Computed values

Ba4 S1 Se3 in P4/mmm by DFT-LDA => calculated smallest direct gap 1.650 eV
BN in F-43m, -1.5% uniaxial strain along [111], other dimensions held by PBE0-1/3 => calculated smallest direct gap 12.07 eV [expt.: BN (hexagonal (layered), P63/mmc): smallest direct gap 6.42 eV (film, 300 K, photocurrent excitation spectroscopy)]
tin monoxide in Pmn21, +2% isotropic strain within the (001) plane by DFT-LDA (remark: doubtful: it relaxed to a cell whose proportions differ from the given one's by over 8%) => calculated smallest direct gap 2.067 eV [expt.: unstrained SnO (P4/nmm): smallest direct gap 2.5 eV]
AlS in R-3m by HSE06+D3(BJ) => calculated smallest direct gap 3.265 eV
dicalcium silicide in Fm-3m, uniaxial strain ε = +4.5% along [001] by r²SCAN+D3(BJ) => calculated smallest direct gap 0.639 eV [expt.: unstrained Ca2Si (Pnma): band gap 0.9 eV (298 K, from conductivity slope or optical absorption edge, not stated which)]
zirconium triselenide in P21/m, +3% isotropic strain within the (001) plane by HSE06+D3(BJ) => calculated smallest direct gap 1.334 eV, energy relative to the unstrained cell 16.81 meV/atom, mean in-plane stress, positive in tension 3.747 GPa
CuAlTe2 in Pm by MS1 => calculated smallest direct gap 0.959 eV [expt.: CuAlTe2 (I-42d): band gap 2.06 eV]
Cu1 K1 Na4 O2 Se1 in P4/mmm, uniaxial strain ε = -1.5% along [001] by hybrid DFT (HSE06) => calculated smallest direct gap 2.986 eV